Calculated properties

DFT (r2SCAN) run on orthorhombic aluminum phosphate in Fddd finished: average volume per atom = 21 A^3/atom [measured: AlPO4 (P3121): volume = 12.86 Å³/atom (diffraction)]
DFT (r2SCAN) run on tetragonal FeNiPt2 in I4/mmm finished: average volume per atom = 14 A^3/atom
DFT (r2SCAN) run on orthorhombic BiFO2Pb in Pmn2_1 finished: average volume per atom = 18 A^3/atom
DFT (PBE) run on AgPO3 in R3 finished: average volume per atom = 45 A^3/atom [measured: AgPO3 (P21/c): volume = 13.24 Å³/atom (293 K, diffraction)]
DFT (r2SCAN) run on tetragonal F6MgPdTl2 in I4/mmm finished: average volume per atom = 16 A^3/atom
DFT (PBE) run on hexagonal Al3Hf2Mg in P6_3/mmc finished: average volume per atom = 18 A^3/atom
DFT (PBE) run on orthorhombic Be2N3P in Imm2 finished: average volume per atom = 8 A^3/atom
DFT (r2SCAN) run on tetragonal Fe5Si2V in P4/mmm finished: average volume per atom = 11 A^3/atom
DFT (r2SCAN) run on trigonal Ga3O2 in P-3m1 finished: average volume per atom = 13 A^3/atom
r2SCAN+rVV10 run on BaGe2As2 in P42mc finished: average volume per atom = 26 A^3/atom [measured: volume = 26.26 Å³/atom (diffraction)]
DFT (PBE) run on orthorhombic Ag2F8Rb5 in Immm finished: average volume per atom = 23 A^3/atom
HSEsol run on monoclinic Cl6CsInSn in P2_1/c finished: average volume per atom = 30 A^3/atom
DFT (r2SCAN) run on hexagonal Ba2Si3Zn in P6/mmm finished: average volume per atom = 26 A^3/atom
DFT (r2SCAN) run on MgHgSn2F6 in C2/c finished: average volume per atom = 20 A^3/atom
r2SCAN+rVV10 run on tetragonal BaCuNbSe4 in I-4 finished: average volume per atom = 27 A^3/atom
r2SCAN+rVV10 run on NaAuBr4 in P-1 finished: average volume per atom = 30 A^3/atom
DFT (r2SCAN) run on tetragonal BiEu2KO in P4/mmm finished: average volume per atom = 26 A^3/atom
DFT (r2SCAN) run on orthorhombic Ca5Ge2Ir in Fmmm finished: average volume per atom = 27 A^3/atom
DFT (r2SCAN) run on YMn2P2 in I4/mmm finished: average volume per atom = 16 A^3/atom
r2SCAN+U run on triclinic CaNiO3 in P-1 finished: average volume per atom = 11 A^3/atom
DFT (r2SCAN) run on hexagonal CoLa in P6_3/mmc finished: average volume per atom = 23 A^3/atom
DFT (PBE) run on CuCo3O6 in R3 finished: average volume per atom = 9 A^3/atom
DFT (r2SCAN) run on cubic CdCo4Lu in F-43m finished: average volume per atom = 14 A^3/atom
r2SCAN+rVV10 run on monoclinic CdI4Rb2 in P2_1/m finished: average volume per atom = 45 A^3/atom